Computed values

- W in I4/mmm: PET-MAD-S 1.6 (machine-learned potential) atomic volume 16.3 A^3/atom; vs observed: W (Im-3m): volume 15.85 Å³/atom (298 K, diffraction)
- tetragonal CoNi4Si3Y2 in P-4m2, no. 115, pressure: 2 GPa: PET-OMat-S (machine-learned potential) atomic volume 14.6 A^3/atom
- YSbO4 in I41/amd: DFT-r2SCAN atomic volume 14.7 A^3/atom
- rhombohedral Hf2MoS6 in R-3, no. 148, pressure: 2 GPa: r2SCAN+D3(BJ) atomic volume 20.0 A^3/atom
- orthorhombic CGe7 in Pmm2, no. 25, biaxial ε∥ = +3%, (010) plane: GFN1-xTB (tight binding) atomic volume 22.0 A^3/atom
- Cd2CoPtN in P4/mmm: TM atomic volume 14.9 A^3/atom
- tetragonal As4BrClLa2O8 in I4/mmm, no. 139: MACE-MPA-0 (machine-learned potential) atomic volume 15.6 A^3/atom
- monoclinic Ga3Ru7 in C2/m, no. 12: DFT-PBEsol atomic volume 13.6 A^3/atom